First-principles data

HSE gives CsSbS2 (P21/c, #14) a unit cell dimension a of 8.003 angstrom, a b lattice parameter of 10.019 angstrom, a c-axis length of 7.074 angstrom and an angle β between lattice vectors a and c of 101.06 degrees. When it is measured, a = 7.715, c = 7.059 Å (structure determination, on the paper's own axes). HSE gives cubic cesium lead chloride (Pm-3m, #221) a unit cell dimension a of 5.706 angstrom. In experiments on it, a = 5.605 Å (perovskite, high-temperature form, above 47 C). HSEsol predicts that 1T-titanium disulfide (P-3m1, #164) has a unit cell dimension a of 3.376 angstrom and a c-axis length of 5.830 angstrom. Measurements on TiS2 (P-3m1) find a = 3.41, c = 5.702 Å (298 K, powder X-ray diffraction). revPBE gives B3 beryllium selenide a unit cell dimension a of 5.214 angstrom. In the lab, it shows a = 5.148 Å (zinc blende, 298 K). r2SCAN+D4 gives BaV2O6·H2O (P212121, #19) a unit cell dimension a of 7.366 angstrom, a b lattice parameter of 8.985 angstrom and a c-axis length of 9.652 angstrom. BLYP predicts that KZn4(BO3)3 (P2/c, #13) has a unit cell dimension a of 7.102 angstrom, a b lattice parameter of 5.087 angstrom, a c-axis length of 12.969 angstrom and an angle β between lattice vectors a and c of 94.70 degrees. vdW-DF-cx predicts that trinickel boride (Pnma, #62) has a unit cell dimension a of 5.143 angstrom, a b lattice parameter of 6.568 angstrom and a c-axis length of 4.352 angstrom. As measured, Ni3B (Pnma) has a = 5.227, b = 6.613, c = 4.39 Å (powder XRD, on the paper's own axes). vdW-DF-cx predicts that CdI2-type titanium dichloride (P-3m1, #164) has a unit cell dimension a of 3.228 angstrom and a c-axis length of 6.347 angstrom. When it is measured, a = 3.561, c = 5.875 Å. RPBE gives CaCuP2O7 (P21/c) a unit cell dimension a of 5.400 angstrom, a b lattice parameter of 8.262 angstrom, a c-axis length of 13.689 angstrom and an angle β between lattice vectors a and c of 110.60 degrees. r2SCAN+D4 predicts that corundum-type Mg4Ta2O9 has a unit cell dimension a of 5.145 angstrom and a c-axis length of 13.996 angstrom. In experiments on Mg4Ta2O9 (P-3c1), a = 5.161, c = 14.043 Å. revTPSS gives TbB2 (P6/mmm) a unit cell dimension a of 3.281 angstrom and a c-axis length of 3.873 angstrom. When it is measured, a = 3.29, c = 3.878 Å (AlB2 type). AM05 gives LaRhO3 (Pnma) a unit cell dimension a of 5.771 angstrom, a b lattice parameter of 7.829 angstrom and a c-axis length of 5.429 angstrom. As measured, LaRhO3 (Pnma) has a = 3.94 Å (perovskite, only a listed, on the paper's own axes). r²SCAN predicts that KInS2 (C2/c, #15) has a unit cell dimension a of 11.081 angstrom, a b lattice parameter of 11.079 angstrom, a c-axis length of 15.093 angstrom and an angle β between lattice vectors a and c of 101.12 degrees. PBE0 predicts that Hf2Au (I4/mmm) has a unit cell dimension a of 3.239 angstrom and a c-axis length of 11.741 angstrom. As measured, Hf2Au (I4/mmm) has a = 3.231, c = 11.606 Å (C11b). HSE06+D3 gives cobalt monoboride (Pnma, #62) a unit cell dimension a of 4.991 angstrom, a b lattice parameter of 3.023 angstrom and a c-axis length of 3.824 angstrom. Measurements on it find a = 5.243, b = 3.037, c = 3.948 Å (diffraction, on the paper's own axes). GGA-PBEsol gives Ag8SiS6 (Pna21, #33) (remark: it relaxed far from the starting structure) a unit cell dimension a of 14.821 angstrom, a b lattice parameter of 7.332 angstrom and a c-axis length of 10.414 angstrom. In the lab, it shows a = 15.058, b = 7.436, c = 10.541 Å (298 K, powder XRD, on the paper's own axes). vdW-DF3-opt2 predicts that hexaindium heptasulfide (P21/m, #11) has a unit cell dimension a of 9.139 angstrom, a b lattice parameter of 3.906 angstrom, a c-axis length of 17.195 angstrom and an angle β between lattice vectors a and c of 101.75 degrees. When it is measured, a = 9.088 Å (on the paper's own axes). HSE predicts that antimony arsenide (R3m, #160) has a unit cell dimension a of 4.041 angstrom and a c-axis length of 11.103 angstrom. Measurements on SbAs (R3m) find a = 4.066, c = 10.889 Å (single crystal, 295 K, single-crystal X-ray diffraction). GGA-PBE gives β-gallium(III) selenide (Cc, #9) a unit cell dimension a of 6.813 angstrom, a b lattice parameter of 12.006 angstrom, a c-axis length of 6.771 angstrom and an angle β between lattice vectors a and c of 108.57 degrees. In experiments on Ga2Se3 (Cc), a = 6.66 Å (diffraction structure determination, on the paper's own axes). BLYP gives barium nickel tantalate (P-3m1, #164) a unit cell dimension a of 5.870 angstrom and a c-axis length of 7.224 angstrom. Experimentally, it has a = 5.755, c = 7.075 Å (diffraction). revPBE+D3 gives Rb3Ta2AsS11 (Cc, #9) a unit cell dimension a of 14.395 angstrom, a b lattice parameter of 12.709 angstrom, a c-axis length of 9.496 angstrom and an angle β between lattice vectors a and c of 99.02 degrees. r2SCAN+rVV10 predicts that chalcopyrite zinc tin arsenide (I-42d, #122) has a unit cell dimension a of 5.840 angstrom and a c-axis length of 11.715 angstrom. As measured, it has a = 5.851, c = 11.703 Å (experimental value quoted from earlier work). rVV10 predicts that graphite (carbon) (P63/mmc, #194) has a unit cell dimension a of 2.469 angstrom and a c-axis length of 6.711 angstrom. Measurements on it find a = 2.461, c = 6.708 Å (graphite, 288 K, X-ray diffraction). OFR2 predicts that iridium(III) sulfide (Pbcn, #60) has a unit cell dimension a of 8.471 angstrom, a b lattice parameter of 6.015 angstrom and a c-axis length of 6.150 angstrom. GGA-PBE gives NdVO4 (I41/amd) a unit cell dimension a of 7.419 angstrom and a c-axis length of 6.459 angstrom. Experimentally, NdVO4 (I41/amd) has a = 7.329, c = 6.436 Å (zircon). r²SCAN predicts that ScAu2 (I4/mmm, #139) has a unit cell dimension a of 3.543 angstrom and a c-axis length of 8.766 angstrom. Measurements on it find a = 3.508, c = 8.725 Å (MoSi2 type). r2SCAN+D3 predicts that Pb2NbO2(SeO3)2Cl (P21) has a unit cell dimension a of 8.505 angstrom, a b lattice parameter of 5.408 angstrom, a c-axis length of 10.730 angstrom and an angle β between lattice vectors a and c of 111.78 degrees. r2SCAN+D3 predicts that indium(I) bromide (Cmcm, #63) has a unit cell dimension a of 4.539 angstrom, a b lattice parameter of 12.247 angstrom and a c-axis length of 4.524 angstrom. Experiment gives it a = 4.46, b = 12.39, c = 4.73 Å (diffraction, on the paper's own axes). LAK gives Ba6SbB3S12 (P21/c, #14) a unit cell dimension a of 13.130 angstrom, a b lattice parameter of 21.406 angstrom, a c-axis length of 8.645 angstrom and an angle β between lattice vectors a and c of 102.23 degrees. PBE0 gives CsGdZnTe3 (Cmcm, #63) a unit cell dimension a of 4.466 angstrom, a b lattice parameter of 17.157 angstrom and a c-axis length of 11.831 angstrom. Experiment gives CsGdZnTe3 (Cmcm) a = 4.416, b = 16.715, c = 11.699 Å (153 K, X-ray diffraction, on the paper's own axes). BLYP gives dimorphite (tetraarsenic trisulfide) (remark: it relaxed far from the starting structure) a unit cell dimension a of 14.813 angstrom, a b lattice parameter of 13.334 angstrom and a c-axis length of 16.783 angstrom. As measured, As4S3 (Pnma) has a = 11.21, b = 9.9, c = 6.58 Å (diffraction, on the paper's own axes). rev-vdW-DF2 predicts that wolframite-type magnesium tungstate (P2/c, #13) has a unit cell dimension a of 4.702 angstrom, a b lattice parameter of 5.712 angstrom, a c-axis length of 4.948 angstrom and an angle β between lattice vectors a and c of 90.52 degrees. When it is measured, a = 4.689, b = 5.675, c = 4.928 Å (wolframite, powder x-ray diffraction, on the paper's own axes).